Q: What does PBE give for NbP in I41md (remark: without LO-TO splitting)?
A: The highest phonon wavenumber at q = 0 (without LO–TO splitting) is 381 cm^-1.
Measurements on it find a highest zone-centre phonon of 391 cm⁻¹ (single crystal, Raman at room temperature).